Computed values

crystal & symmetry & system & method & remark & volume [Å³/atom] & experiment \\
\hline
Hg$_{2}$MgSeTe$_{2}$ & Imm2 & - & DFT (PBEsol) & - & 31.9 & - \\
Ba$_{2}$RuTaO$_{6}$ & Fm$\bar{3}$m & - & DFT (PBEsol) & - & 13.0 & - \\
CdGeNAs & P3m1 & - & SevenNet-0 (machine-learned potential) & - & 19.7 & - \\
anatase-type zirconia & - & at 3 GPa & DFT (PBE) & - & 14.3 & ZrO2 (P21/c) at ambient pressure: volume 11.74 Å³/atom (diffraction) \\
Fe$_{2}$CoPt & Pmmm & - & DFT (PBEsol) & - & 12.2 & - \\
ScCu$_{2}$InO$_{4}$ & P2/m & +0.5% biaxial strain in the (001) plane & revPBE & - & 14.2 & - \\
rock-salt scandium nitride & Fm$\bar{3}$m & - & rVV10 & - & 11.6 & volume 10.94 Å³/atom (diffraction) \\
Hf5NbC6 & C2/m & +1% biaxial strain in the (001) plane & MACE-MPA-0 (machine-learned potential) & - & 12.5 & - \\
YbMnO$_{2}$ & R$\bar{3}$m & - & PET-OMat-S (machine-learned potential) & not the ground state & 12.4 & - \\
CuZn & R-3m & +2.25% biaxial strain in the (0001) plane & MACE-MPA-0 (machine-learned potential) & - & 13.5 & unstrained CuZn (Pm-3m): volume 12.77 Å³/atom (diffraction) \\
ordered CdS$_{0.875}$Se$_{0.125}$ & P3m1 & - & DFT (PBEsol) & - & 25.0 & - \\
bismuth ferrite (BiFeO$_{3}$) & R3m & at 8 GPa & DFT (PBEsol) & - & 10.9 & BiFeO3 (R3c) at ambient pressure: volume 12.48 Å³/atom (diffraction) \\